Computed values

Formula & Space group & System & Functional & Remark & Result & measured \\
\hline
Ni$_2$SrBaSi$_2$ & P4mm, tetragonal & - & PBEsol & - & V/N 24.1 Å³/atom & - \\
CaBa & Cmmm, orthorhombic & - & WC & - & ΔH$_f$ 0.02 eV/atom & - \\
RbB2NbO6 & R-3 & - & r²SCAN+D3(BJ)-ATM & - & V/N 12.9 Å³/atom & RbB2NbO6 (Pc): volume = 13.71 Å³/atom (diffraction) \\
BaAsF & Cmcm & - & PBEsol & - & V/N 23.2 Å³/atom & - \\
PtRbH$_2$ & Cmcm, orthorhombic & - & HSE06 & - & V/N 21.1 Å³/atom & - \\
Zn$_3$Mg$_2$O$_5$ & I4/mmm, tetragonal & - & B3PW91 & - & theoretical direct band gap 4.797 eV & Zn0.6Mg0.4O (alloy, wurtzite, P63mc): optical gap = 4.35 eV (film, 298 K, approximate, excitonic absorption edge, barrier layers, optical transmittance) \\
Ru$_3$Ta$_2$Hf & P4/mmm, tetragonal & on the lattice of HfZr2Ru3 & PBEsol & - & density of states within about 0.2 eV of the Fermi energy 1.252 states/eV per atom; free-carrier plasma energy averaged over all directions 4.512 eV; basal-plane Drude plasma energy ħω_p 4.849 eV; ħω_p,c 3.750 eV; orientationally averaged ρλ figure of merit 8.822 10⁻¹⁶ Ω m²; in-plane ρ$_0$ × λ (⊥ c) 7.586 10⁻¹⁶ Ω m² & - \\
CdZn2Se3 & P3m1 & - & Stillinger-Weber (force field) & without LO-TO splitting & highest-frequency Γ mode without LO–TO splitting 325 cm⁻¹ & - \\
MoTeS4 & P2/m & - & HISS & - & magnetization M 0.33 μB per atom & - \\
Ca2AgAlTe4 & I-42m & - & PBEsol & - & static dielectric constant ε$_0$ 8.4 & - \\
Au$_2$WTi$_3$ & P4/mmm, tetragonal & - & r2SCAN & - & V/N 16.7 Å³/atom & - \\
AlCuNiZr & P6$_3$mc, hexagonal & - & HSE06 & - & density of states within about 0.2 eV of the Fermi energy 0.467 states/eV per atom & - \\
Cs$_2$Mg$_2$SbBi & P4mm, tetragonal & - & HSE06 & - & theoretical band-gap energy 1.24 eV & - \\
MoTa$_3$ & Immm, orthorhombic & - & r2SCAN & without LO-TO splitting & highest-frequency Γ mode without LO–TO splitting 213 cm⁻¹ & - \\
Al$_2$Ru & I4/mmm, tetragonal & +1.5% uniaxial strain along [001] & PBEsol & - & strain energy 2.029 meV atom⁻¹; uniaxial stress (+ tensile, − compressive) 3.105 GPa & - \\
ZnInF6 & R-3 & +1.8% shear strain between [0001] and [1-100] & TM & - & density of states within about 0.2 eV of the Fermi energy 0.915 states/eV per atom & - \\